[r2SCAN0] CsCdAuS2 in Cmme, no. 67: computed direct gap E_g^dir = 4.42 eV
[HSE06+D3] CdSb in Pbca, no. 61: computed direct gap E_g^dir = 0.91 eV
[PBE0] KAg2SbS4 in I-42m, no. 121: computed direct gap E_g^dir = 3.05 eV
[MS2] Mn3O4 in I41/amd: computed direct gap E_g^dir = 1.38 eV
[HSE06 hybrid DFT] Na2SrGeS4 in R3c, no. 161: computed direct gap E_g^dir = 3.82 eV [expt.: optical gap = 3.8 eV (at an unstated temperature, from the absorption edge)]
[vdW-DF3-opt2] Pb4V2O4(Se2O5)(SeO3)4 in Fdd2: computed direct gap E_g^dir = 2.24 eV
[G0W0@r2SCAN, plus r2SCAN's shift by spin-orbit coupling] Cs2CdGe3S8 in P212121, no. 19, on the r2SCAN+rVV10 structure: computed direct gap E_g^dir = 4.10 eV [expt.: band gap = 3.38 eV (orthorhombic)]
[B3LYP] CoFe2O4 in Imma: computed direct gap E_g^dir = 2.20 eV
[HSE06 hybrid DFT] green phase BaGd2CuO5: computed direct gap E_g^dir = 3.75 eV
[TASK] marshite (CuI), on the r2SCAN+rVV10 structure: computed direct gap E_g^dir = 2.55 eV [expt.: band gap = 2.95 eV (sphalerite, 298 K, direct)]
[HSE06 hybrid DFT] Ga4SnSe7 in Pc, on the r2SCAN+rVV10 structure: computed direct gap E_g^dir = 2.72 eV [expt.: band gap = 2.55 eV]
[DD-RSH-CAM with spin-orbit coupling] half-Heusler LiZnN, on the r2SCAN structure: computed direct gap E_g^dir = 2.26 eV [expt.: band gap = 1.98 eV (photoacoustic spectroscopy)]
[LC-ωPBE] In2Te3 in Imm2, no. 44, on the r2SCAN+rVV10 structure: computed direct gap E_g^dir = 5.30 eV [expt.: In2Te3 (F-43m): smallest direct gap = 1.14 eV (298 K)]
[PBE0] wurtzite BeO in P63mc, on the r2SCAN structure: computed direct gap E_g^dir = 10.33 eV [expt.: band gap = 10.2 eV (bromellite)]
[r2SCAN meta-GGA] K2Si2O5 in Cc, no. 9: computed direct gap E_g^dir = 5.09 eV
[r2SCAN0] CsNbB2O6 in Pmn21, no. 31, on the r2SCAN structure: computed direct gap E_g^dir = 6.20 eV